Simulation summary

Within GGA-PBEsol, Cu$_2$InAlO$_4$ (P2/m, monoclinic) (at 1.5 gigapascals) (remark: doubtful) is found to have a static dielectric constant of 9.4. Within GGA-PBEsol, ordered Ba$_{0.5}$Sr$_{0.5}$O (P$\bar{6}$m2, hexagonal) (+2% axial strain in the [11$\bar{2}$0] direction) is found to have a static dielectric constant of 19.2. BaMg$_2$Si$_2$O$_7$ (C2/c, monoclinic) (+2% axial strain in the [100] direction) was studied in r2SCAN meta-GGA, where its static dielectric constant equals 9.5. Li3N (P6/mmm) (+1% biaxial strain in the (0001) plane) was studied in AM05 (remark: doubtful), where its static dielectric constant equals 11.5. Measurements on unstrained Li3N (P6/mmm) find a static permittivity of 10.5 (in the basal plane, infrared reflectivity). LaCuOSe (P4/nmm, tetragonal) was studied in r²SCAN+D4, where its static dielectric constant equals 18.9. Within r2SCAN meta-GGA, ordered Hg$_{0.25}$Zn$_{0.75}$S (P3m1, trigonal) (+2% biaxial strain parallel to (0001)) is found to have a static dielectric constant of 11.2. LaHfBiO$_6$ (P312, trigonal) was studied in GGA-PBEsol, where its static dielectric constant equals 19.4. Within GGA-PBEsol, CdZnS2 (P-4m2) is found to have a static dielectric constant of 9.6. Within GGA-PBEsol, SiP$_2$O$_7$ (P6$_3$/m, hexagonal) (+2% (0001) biaxial strain, out-of-plane dimension fixed) is found to have a static dielectric constant of 6.0. Within GGA-PBEsol, CsH (Pm$\bar{3}$m, cubic) (+3% (111) biaxial strain, out-of-plane dimension fixed) is found to have a static dielectric constant of 17.2. Within GGA-PBEsol, BaFI (P4/nmm) (on the lattice of BaFBr) is found to have a static dielectric constant of 7.9. In experiments on unstrained BaFI (P4/nmm), the static permittivity is 8.8. CuAu-ordered GaP$_{0.5}$As$_{0.5}$ (+2% (001) biaxial strain, out-of-plane dimension fixed) was studied in GGA-PBEsol (remark: doubtful: the k-mesh, or the interpolation on it, may be too coarse), where its static dielectric constant equals 15.6. SrLaGaO4 (I4mm) was studied in r2SCAN meta-GGA, where its static dielectric constant equals 26.5. In the lab, SrLaGaO4 (tetragonal, I4/mmm) shows a static permittivity of 22 (approximate). Within GGA-PBEsol, CaLa$_2$O$_4$ (Fd$\bar{3}$m, cubic) is found to have a static dielectric constant of 17.8. Sr$_2$Se$_3$ (P$\bar{1}$, triclinic) was studied in GGA-PBEsol (remark: doubtful), where its static dielectric constant equals 22.1. Within r²SCAN+D3(BJ)-ATM, H$_8$NC$_3$Cl (P2$_1$/c, monoclinic) (-1.2% axial strain in the [010] direction) is found to have a static dielectric constant of 4.0.